DFT results

| crystal | space group | system | theory | remark | result | experimental value |
|---|---|---|---|---|---|---|
| GaN | R-3m | - | MACE-MPA-0 (machine-learned potential) | without LO-TO splitting | highest phonon wavenumber at q = 0 (without LO–TO splitting) 474 1/cm | GaN (F-43m): highest zone-centre phonon 552 cm⁻¹ |
| wurtzite AlN | P63mc | +1% uniaxial strain along [0001] | PBE | - | mh* (harmonic average over directions) 0.655 m_0; E(ε) − E(0) 1.030 meV per atom; uniaxial stress σ (positive in tension) 3.228 GPa | - |
| Ta5NbN6 | Imm2 | - | PET-OMat-S (machine-learned potential) | without LO-TO splitting | highest phonon wavenumber at q = 0 (without LO–TO splitting) 672 1/cm | - |
| wurtzite MgO | P63mc | biaxially strained by +2.25% in the (0001) plane | PBE | - | lowest optical phonon frequency at Γ (imaginary shown as negative) 216.4 1/cm; average electronic part of the relative permittivity 3.002; orientationally averaged refractive index in the long-wavelength limit 1.732; refractive index difference ne − no 0.043 | unstrained MgO (Fm-3m): electronic permittivity 3 (square of refractive index), refractive index 1.7 (approximate) |
| Pb2ScTaO6 | P4/mmm | under 2 GPa pressure | r2SCAN | - | average volume per atom 13.3 Å³/atom | - |
| Ce2MnN2Cl2 | I4/mmm | +3% axial strain along [001] at fixed cross-section | MACE-MPA-0 (machine-learned potential) | - | E(ε) − E(0) 0.370 meV per atom; uniaxial stress σ (positive in tension) -0.424 GPa | - |
| LaYAl2O6 | P4/mmm | - | SevenNet-l3i5 (machine-learned potential) | - | lowest optical phonon frequency at Γ (imaginary shown as negative) -162.4 1/cm | - |
| Fe2Se3O9 | P63/m | - | LDA+U | not the ground state | net spin moment 0.71 μB/atom | - |
| Cd2SeS | P-4m2 | under uniaxial strain of -1% in the [100] direction | Stillinger-Weber (force field) | - | average volume per atom 26.1 Å³/atom | - |
| CoNi | R-3m | - | PBEsol | - | density of states within about 0.4 eV of the Fermi energy 1.192 states/eV per atom; near-EF spin polarization -66.09 %; largest local magnetic moment (spin contribution) 1.610 μ_B | CoNi (Fm-3m): ordered moment 1.8 μB (for Co, neutron diffraction) |
| Hf4ZrN5 | Immm | - | PBEsol | - | average volume per atom 11.4 Å³/atom | - |
| BAs | P63/mmc | +3% uniaxial strain along [11-20] | rev-vdW-DF2 | doubtful | c 7.421 Å | - |